formula; symmetry; system; lab value; functional; remark; result
LaB₃O₆; No. 5; -; LaB3O6 (monoclinic, C2/c): density = 4.18 g/cm³ (single crystal); r2SCAN; -; "ρ 4.35 g/cm3; decomposition energy (negative if stable) 57 meV per atom; cohesive energy E_c 6.88 eV/atom"
TbCo12B6; R-3m; -; -; r2SCAN; -; formation energy per atom -0.25 eV/atom
AgCoS₂; No. 166; gap: HSE06, wavelength: 2000, thickness: 500; -; an independent-particle absorption spectrum (r²SCAN+rVV10, shifted to HSE06's gap); on HSE06's gap; "abs. coeff. (2000 nm) 0.00 per μm; photovoltaic efficiency limit for an absorber thickness of 500 nm 5.4 %"
K₂ScCrO₄; No. 10; -; -; r²SCAN+U; -; magnetic moment 0.00 μB/atom
Eu₃Pd₄Si₄; No. 71; -; -; r2SCAN; -; formation energy per atom -0.85 eV/atom
LiBaCl₃; No. 40; -; -; BEEF-vdW; -; formation energy per atom -2.43 eV/atom
Cs2MoCl6; Fm-3m; -; -; r²SCAN+U+rVV10; the magnetic order is undecided; "maximum local magnetic moment 1.45 μB; net magnetization 0.09 T; lowest energy among non-FM spin configurations, referenced to FM 0.0 meV per magnetic atom"
LaNiSn; No. 198; -; LaNiSn (Pnma): band gap = 0 eV (a metal, no gap); r2SCAN; -; theoretical electronic band gap 0.00 eV
Pd₅ZnSe; No. 123; -; -; r2SCAN; -; cell volume per atom 15.6 Å^3/atom
Na₂FeIO₆; No. 14; -; -; r2SCAN; -; theoretical lowest direct bandgap 1.75 eV
LaBi₂O₄Cl; No. 123; -; LaBi2O4Cl (P21/c): band gap = 2.79 eV (powder, optical absorption edge); HSE06; -; theoretical lowest direct bandgap 2.69 eV
LiBO₂; No. 155; -; LiBO2 (P21/c): formation enthalpy = -243.4 kcal/mol (298 K, solution calorimetry); r2SCAN; -; formation energy per atom -2.46 eV/atom
Ra₂MgCl₆; No. 225; -; -; r²SCAN0; -; magnetic moment 0.00 μB/atom
SrPt₂Ge; No. 63; -; -; PBE; -; formation energy per atom -0.69 eV/atom
HgCmF₅; No. 194; -; -; r2SCAN; -; formation energy per atom -3.10 eV/atom
NaBa₂Ag₆; No. 191; -; -; r2SCAN; -; formation energy per atom -0.18 eV/atom
Mn₂SnSe₃S; No. 38; -; -; r2SCAN; -; cell volume per atom 22.2 Å^3/atom
TlCuCoWO₆; No. 1; -; -; r²SCAN+U; the magnetic order is undecided; magnetic moment 0.00 μB/atom
RhAl2; Fm-3m; -; -; r2SCAN; -; magnetic moment 0.00 μB/atom
LiLaO₂; No. 62; -; -; PBE; -; formation energy per atom -2.81 eV/atom
AgBiTe₂; No. 156; -; -; r²SCAN+rVV10; -; "elastic shear modulus 11.8 GPa; modulus of elasticity 32.7 GPa"
Rb₂MnO₄; No. 12; -; -; r²SCAN+U; the magnetic order is undecided; magnetic moment 0.00 μB/atom
BeSiO3; Ama2; -; -; r2SCAN; -; "ρ 2.33 g/cm3; decomposition energy (negative if stable) 124 meV per atom; cohesive energy E_c 6.29 eV/atom"
EuCdSn; No. 189; -; -; r²SCAN+rVV10; the magnetic order is undecided; "maximum local magnetic moment 6.85 μB; net magnetization 1.00 T; absolute spin polarisation at the Fermi level 26 %; lowest energy among non-FM spin configurations, referenced to FM 0.0 meV per magnetic atom"